Simulation summary

- AcCuSe2 (actinium copper selenide) in P21/c, monoclinic: r2SCAN meta-GGA ρ 7.40 g/cm³, E_hull (compound itself excluded from the hull) 14 meV atom⁻¹, cohesive energy 4.66 eV/atom
- KNa11Rh6F36 in P1: r2SCAN meta-GGA ρ 3.75 g/cm³, E_hull (compound itself excluded from the hull) 28 meV atom⁻¹, cohesive energy 3.78 eV/atom
- Cu4Si (copper silicide) in P213, cubic, (110) surface, slab: large: the study of adsorption in BEEF-vdW (on RPBE's structures) BEEF-vdW ensemble uncertainty in the Cl adsorption energy 0.12 eV, Bayesian error estimate for the OH adsorption energy (BEEF-vdW) 0.17 eV, BEEF-vdW ensemble spread of the difference between the Cl* and OH* binding energies 0.13 eV
- AlHfTe in P4/nmm: r2SCAN meta-GGA volume per atom 21.9 Å³/atom
- Ta26W3Bi intermetallic in P4/mmm, tetragonal: r²SCAN+rVV10 ΔH_f 0.03 eV/atom
- K2PbTi2O6 (potassium lead titanium oxide) in I4/mmm, tetragonal: r²SCAN+rVV10 volume per atom 14.5 Å³/atom
- CsB3C2N2 in P-6: r2SCAN meta-GGA bulk modulus 77 GPa
- KMoO3 (potassium molybdenum oxide) in Pm-3m, cubic, (100) surface: r2SCAN meta-GGA E_ad (intact H2, r2SCAN) -0.22 eV
- Bi11CuTa3ReO28 in P1, triclinic: HSE06 hybrid DFT calculated direct band gap 2.21 eV, ρ 8.81 g/cm³
- Li3Mg2Be2Al3S10 in P21, monoclinic: r2SCAN meta-GGA volume per atom 19.4 Å³/atom
- Nb3Pb intermetallic in P4/nmm, tetragonal: r2SCAN meta-GGA ΔH_f 0.10 eV/atom; vs lab value: Nb3Pb (Pm-3n): formation enthalpy -41.6 kJ/mol (high-temperature direct synthesis calorimetry)
- Ag2CuSbSe4 in I-42m: r²SCAN+rVV10 degree of elongation of the equilibrium particle shape 1.04, degree of flatness of the equilibrium particle shape 1, area fraction of the dominant facet family in the Wulff shape 36 %, average surface energy of the equilibrium crystal shape 0.39 J/m^2, 5 nm particle formation energy -0.056 eV/atom, Wadell sphericity of the Wulff polyhedron 0.96